Simulation summary

crystal, space group, functional, mean atomic volume [Å^3/atom], experimental value
lithium indium iodide (Li3In2I5), C2/m, r2SCAN+rVV10, 33.0, -
cesium cobalt fluoride (CsCoF3), R-3m, r2SCAN meta-GGA, 16.5, volume = 16.69 Å³/atom (diffraction)
intermetallic Rh2PtAl2, P4/mmm, r2SCAN meta-GGA, 13.7, -
TaSiICl7, Pm, r2SCAN+rVV10, 28.3, -
CsW2Cl7, I4/mmm, r2SCAN+U+rVV10, 24.8, -
Cl3NSr3, Pm-3m, r2SCAN+rVV10, 26.4, -
strontium thulium sulfide (Sr3Tm2S6), R-3c, HSE06 hybrid DFT, 24.8, -
strontium silver titanium selenide (SrAg2TiSe4), I222, HSEsol, 25.1, -
Tl2Pb2Te3, I-4, DFT-LDA, 31.2, -
manganese monotelluride, P-3m1, r2SCAN+rVV10, 29.9, MnTe (P63/mmc): volume = 26.62 Å³/atom (diffraction)
scandium chromium hydride (ScCrH4), P4/mmm, r2SCAN meta-GGA, 7.8, -
Al2GeMgO6, R3, r2SCAN meta-GGA, 9.0, -
Ag6Cr2O9, R-3, r2SCAN meta-GGA, 14.2, -
zinc beryllium selenide (ZnBeSe2), P63mc, r2SCAN meta-GGA, 20.0, -
cesium lanthanum sulfide (CsLaS2), R3m, r2SCAN+rVV10, 32.4, -
manganous carbonate, Pnma, r2SCAN+U, 9.9, MnCO3 (R-3c): volume = 10.32 Å³/atom (diffraction)